Calculations on the calcium scandium niobium oxide Ca2ScNbO6 (P21/c) with HSE06 hybrid DFT yield a calculated direct gap Eg^dir of 4.97 eV, a calculated band gap with SOC of 4.95 eV, a ρ of 4.29 g cm⁻³ and an energy above the convex hull of competing phases of -21 meV atom⁻¹.

With HSE06+D3, we obtain for Al1 As1 Ga1 P1 (R3m) a calculated direct gap Eg^dir of 2.27 eV, a ρ of 4.02 g cm⁻³ and an energy above the convex hull of competing phases of 34 meV atom⁻¹.

Calculations on calcium gallogermanate (C2) with HSE06 hybrid DFT yield a calculated direct gap Eg^dir of 5.08 eV.

Calculations on 4H-SnSe2 (P63mc) with HSE06+D3 yield a calculated direct gap Eg^dir of 1.29 eV, a ρ of 6.21 g cm⁻³ and an energy above the convex hull of competing phases of -63 meV atom⁻¹. Experimentally, SnSe2 (CdI2 type, P-3m1) has a smallest direct gap of 1.97 eV (single crystal, 77 K, allowed direct transitions, optical absorption edge). Experimentally, SnSe2 (trigonal, P-3m1) has a density of 6.01 g/cm³.

Calculations on Pb1 Se1 Sn1 Te1 (R3m) with HSE06 hybrid DFT yield a calculated direct gap Eg^dir of 0.41 eV and a calculated band gap with SOC of 0.00 eV.

With HSE06+D3, we obtain for alpha-diterbium trisulfide (remark: 4f levels left out) a calculated direct gap Eg^dir of 1.15 eV.

With HSE06 hybrid DFT, we obtain for AcN (P63mc) a calculated direct gap Eg^dir of 1.56 eV and a calculated band gap with SOC of 0.84 eV.

With HSE06 hybrid DFT, we obtain for stannite-type CuZn2InS4 a calculated direct gap Eg^dir of 2.06 eV, a ρ of 4.38 g cm⁻³ and an energy above the convex hull of competing phases of 3 meV atom⁻¹.

Calculations on the tantalum palladium selenide Ta2Pd3Se8 (Pbam) with HSE06 hybrid DFT yield a calculated direct gap Eg^dir of 1.30 eV.

Calculations on Al1 As1 S1 Zn1 (R3m) with HSE06+D3 yield a calculated direct gap Eg^dir of 2.34 eV, a calculated band gap with SOC of 2.24 eV, a ρ of 4.00 g cm⁻³ and an energy above the convex hull of competing phases of 3 meV atom⁻¹.

With HSE06 hybrid DFT, we obtain for the rubidium tin arsenide RbSn3As3 (Pnma) a calculated direct gap Eg^dir of 1.19 eV.

With HSE06 hybrid DFT, we obtain for chalcopyrite cadmium germanium diphosphide a calculated direct gap Eg^dir of 1.67 eV and a calculated band gap with SOC of 1.67 eV. As measured, it has a band gap of 1.8 eV and a band gap of 1.8 eV.

With r2SCAN meta-GGA, we obtain for the gallium aluminum telluride GaAlTe3 (Cc) a calculated direct gap Eg^dir of 1.47 eV.

Calculations on RbSbBrF3 (P-1) with HSE06+D3 yield a calculated direct gap Eg^dir of 4.98 eV, a calculated band gap with SOC of 4.72 eV, a ρ of 4.40 g cm⁻³ and an energy above the convex hull of competing phases of -17 meV atom⁻¹. In the lab, RbSbBrF3 (P-1) shows a density of 4.23 g/cm³ (triclinic, single crystal, measured density).

With HSE06 hybrid DFT, we obtain for Ga2 Mg1 N4 Si1 (I-42m) a calculated direct gap Eg^dir of 4.38 eV, a ρ of 4.71 g cm⁻³ and an energy above the convex hull of competing phases of 30 meV atom⁻¹.

Calculations on Ge1 Te4 Zr1 (Cmc21) with HSE06 hybrid DFT yield a calculated direct gap Eg^dir of 0.91 eV.

Calculations on AuAsS (P21/m) with HSE06 hybrid DFT yield a calculated direct gap Eg^dir of 0.82 eV.

With HSE06 hybrid DFT, we obtain for Hf2 O12 P2 S1 (Pc) a calculated direct gap Eg^dir of 7.04 eV.

With HSE06 hybrid DFT, we obtain for Zr3SnO8 (P2) a calculated direct gap Eg^dir of 5.35 eV.

Calculations on In2 Se4 Te1 (I4/m) with HSE06 hybrid DFT yield a calculated direct gap Eg^dir of 2.21 eV.

Calculations on orthorhombic perovskite calcium titanium trioxide with r2SCAN meta-GGA yield a calculated direct gap Eg^dir of 2.83 eV. Experimentally, it has a smallest direct gap of 3.5 eV (orthorhombic perovskite, Gamma-Gamma, approximate).

With HSE06 hybrid DFT, we obtain for the hafnium zirconium oxide Hf3ZrO8 (P1) a calculated direct gap Eg^dir of 6.05 eV and a calculated band gap with SOC of 5.76 eV.

Calculations on the barium strontium tin oxide Ba2SrSn2O7 (I4/mmm) with HSE06 hybrid DFT yield a calculated direct gap Eg^dir of 4.22 eV.

Calculations on Li2 O6 Te1 Zr1 (R3) with HSE06 hybrid DFT yield a calculated direct gap Eg^dir of 5.21 eV and a calculated band gap with SOC of 4.87 eV. When Li2 O6 Te1 Zr1 (R3) is measured, the band gap is 4.08 eV.